First-principles data

MACE-MPA-0 (machine-learned potential) gives V2NbB2C [P-3m1] an atomic volume of 10.4 Å3/atom.

DFT (PBE) gives copper silver aluminum sulfide (CuAgAl2S4) [I-4] an atomic volume of 20.1 Å3/atom.

DFT (PBEsol) gives the Ir-Rh-Co compound IrRh2Co3 [P1] an atomic volume of 12.2 Å3/atom.

MACE-MPA-0+D3(BJ) (machine-learned potential) predicts that thorium selenide (ThSe3) [P21/m] (remark: doubtful) has an atomic volume of 28.4 Å3/atom.

EAM (force field) predicts that the Co-Ag-Pd compound Co10Ag3Pd [Pm] has an atomic volume of 12.9 Å3/atom.

DFT (PBEsol) gives the Ni-Hg-Al compound NiHgAl4 [R-3m] an atomic volume of 17.3 Å3/atom.

DFT (PBEsol) gives AlBN2 [Cm] an atomic volume of 9.0 Å3/atom.

PET-MAD-S 1.6+D3(BJ) (machine-learned potential) predicts that ordered W0.5Mo0.5SeTe [Pmn21] has an atomic volume of 23.3 Å3/atom.

rigid-ion Morse (force field) gives SnSiO4 [Pmn21] an atomic volume of 10.1 Å3/atom.

DFT (r2SCAN) predicts that ordered Al0.5Ga0.5P [P-4m2] has an atomic volume of 20.4 Å3/atom.

Experimentally, Fe (Im-3m) has a volume of 11.84 Å³/atom (diffraction). DFT (PBE) predicts that bcc Fe [Im-3m] has an atomic volume of 11.5 Å3/atom.

rigid-ion Morse (force field) gives ordered Si0.5Ge0.5O2 [I41md] an atomic volume of 8.9 Å3/atom.

DFT (r2SCAN) predicts that chalcopyrite CdGeAs2 [I-42d] has an atomic volume of 25.3 Å3/atom.

DFT (PBE) predicts that ordered Ba0.5Sr0.5ZrO3 [Fm-3m] has an atomic volume of 14.9 Å3/atom.

DFT (PBE) gives potassium copper niobium oxide (KCuNb2O6) [R32] an atomic volume of 12.2 Å3/atom.

DFT (LDA) gives ordered MoS0.75Te0.25Se [Pm] an atomic volume of 19.5 Å3/atom.